DFT results

GaBNP in P-6m2, #187 (pressurized to 1 GPa) was studied in DFT (LDA), where its atomic volume equals 14.6 Å³ per atom. Within r2SCAN+D3(BJ)-ATM, yttrium niobate in P-4m2, #115 is found to have an atomic volume of 11.4 Å³ per atom. As measured, YNbO4 (C2/c) has a volume of 12.22 Å³/atom (diffraction). osbornite (titanium nitride) (ε_biax = +1.6% in the (111) plane) was studied in DFT-PBEsol, where its atomic volume equals 9.5 Å³ per atom. In the lab, unstrained TiN (Fm-3m) shows a volume of 9.49 Å³/atom (diffraction). Within DFT-PBEsol, NiLiOS in R3m, #160 (pressurized to 16 GPa) is found to have an atomic volume of 9.6 Å³ per atom. ordered Ge1.5Si1.5N4 in C2, #5 (ε_biax = -1% in the (010) plane) was studied in DFT-PBE, where its atomic volume equals 10.5 Å³ per atom. Within MACE-MPA-0 (machine-learned potential), Al2AuInP4 in Pmm2, #25 (under uniaxial strain of -0.8% in the [010] direction) is found to have an atomic volume of 22.1 Å³ per atom. Al2InSc2N5 in R-3m, #166 (R-3m configuration, 0% heteroatomic pairs) was studied in PET-OMat-S (machine-learned potential), where its atomic volume equals 10.6 Å³ per atom. Within rev-vdW-DF2, TiWSe3Te in P3m1, #156 is found to have an atomic volume of 22.3 Å³ per atom.